Simulation summary

- WTiPt2 (space group #65): r2SCAN meta-GGA speed of sound (shear waves, polycrystal) 2.849 km s⁻¹, Debye characteristic temperature from elastic data 381.4 K
- Mg2GeO4 (space group I-42d): SevenNet-l3i5 (machine-learned potential) (remark: without LO-TO splitting) highest optical phonon frequency at Γ 736 cm-1 [experiment: Mg2GeO4 (Fd-3m): highest zone-centre phonon = 777 cm⁻¹ (powder, Raman)]
- LaLiCu2Ni2 (space group #164): PET-OMat-S (machine-learned potential) (remark: without LO-TO splitting) highest optical phonon frequency at Γ 404 cm-1
- SrCoPdO6 (space group #162), -1% [0001] uniaxial strain: PET-OMat-S (machine-learned potential) V/N 13.3 Å3/atom
- Hf3ZrO8 (space group I-42m), +2% biaxial strain in the (001) plane: LAK electron band mass 0.89 mₑ
- Zr2RuPt3Si4 (space group #115), external pressure of 15 GPa: r2SCAN+SOC DOS within ~0.2 eV of EF 0.307 states/eV per atom
- Mg3CrO6 (space group #146): DFT (PBEsol) (remark: doubtful) average high-frequency dielectric constant 8.453, polarization-averaged long-wavelength refractive index 2.907
- BaCoO2 (space group #67), ε_biax = -0.75% in the (010) plane: HSE06 hybrid DFT (remark: doubtful: the cells may be in different spin or electronic states, so their differences needn't come from the stated change) max. atomic spin moment ms 2.611 μ_B